Task: estimate the r2SCAN's bands fitted to HSE06's (with spin-orbit coupling) result for CuLuO3 [Pnma].
Answer: HSE06+SOC band gap of the bands used 1.69 eV

Task: estimate the DFT-r2SCAN result for the (101) surface of Ta4GaSi [I422].
Answer: specific surface energy 2.7 J/m²

Task: estimate the r2SCAN+rVV10 result for Sb5Se5S2 [P-3m1].
Answer: average volume per atom 26 Å³ per atom

Q: What does r2SCAN, intrinsic part, bands filled at 300 K give for Rh5W [P-62m]?
A: The r2SCAN SHC is 570 ħ/e S/cm and the r2SCAN spin Hall conductivity with spin polarization parallel to the spin current is 542 ħ/e S/cm.

Q: What does HSE06, on the structure from r2SCAN+U, of the electrons alone, at long wavelengths give for W5Li7O16 [P1]?
A: The refractive index anisotropy (Δn) is 0.333 and the refractive index n is 2.183.

Task: estimate the BSE on r2SCAN result for P2Te2O9 [Cc].
Answer: oxygen K-edge XANES linear dichroic signal 3.13 Mb and energy of the first O K-edge peak below the conduction band minimum (BSE) 1.6 eV

Q: What does DD-r2SCANH with spin-orbit coupling give for AgYTe2 [P-42_1m]?
A: The difference between the lowest direct and fundamental band gaps (E_dir − E_g) in DD-r2SCANH is 0.03 eV.

Q: What does r2SCAN+rVV10 give for SrO2 [Pnma]?
A: The magnetic moment is 0.0 Bohr magnetons per atom.

Q: What does DD-RSH-CAM with spin-orbit coupling give for Zn4CdSe5 [I-4]?
A: The theoretical band gap is 2.7 eV.
Measurements on Cd0.2Zn0.8Se (alloy, zincblende, F-43m) find a band gap of 2.37 eV (film, 300 K, spectroscopic ellipsometry).

Q: What does DFT-r2SCAN give for AlCu7 [Fm-3m]?
A: The G is 56 GPa and the elastic modulus (E) is 150 GPa.

Task: estimate the DFT-r2SCAN result for Cu2PdSc2 [I4/mmm].
Answer: bulk resistivity at room temperature 14 micro-ohm cm

Q: What does DFT-r2SCAN give for the (10-10) surface of PrRh6P4 [P-6]?
A: The specific surface energy is 1.4 J/m².

Q: What does Boltzmann equation in r2SCAN give for AlNdBa2O5 [P2_1]?
A: The Wigner coherence term as a fraction of the total lattice thermal conductivity at 300 K (r2SCAN, Boltzmann transport) is 48.00 %, the ratio of largest to smallest principal lattice thermal conductivity at 300 K from the phonon Boltzmann equation at the r²SCAN level is 1.15, the κ_lat along the lowest-conductivity axis (T = 300 K, BTE, r²SCAN) is 0.89 W/(m K), the mean fractional phonon linewidth at T = 300 K from r²SCAN Boltzmann transport calculations is 6.80 % and the r²SCAN-calculated mean κ_ph at 300 K is 0.96 W/(m K).

Task: estimate the DFT-HSE06 result for NbHfNa3Si3O12 [Cc].
Answer: average volume per atom 13 Å³ per atom

Q: What does DFT-r2SCAN give for Zn7Nb6 [R-3m]?
A: The spectral bandwidth of optical hyperbolicity is 0.00 eV, the C* is 5, the L* is 80.1, the CIELAB a* is 0.00, the CIE 1976 colour parameter b* is 5 and the smallest eigenvalue of the plasma frequency tensor is 2.18 eV.

Task: estimate the DFT-r2SCAN result for In6TeO12(0001) surface [R-3].
Answer: specific surface energy 0.8 J/m²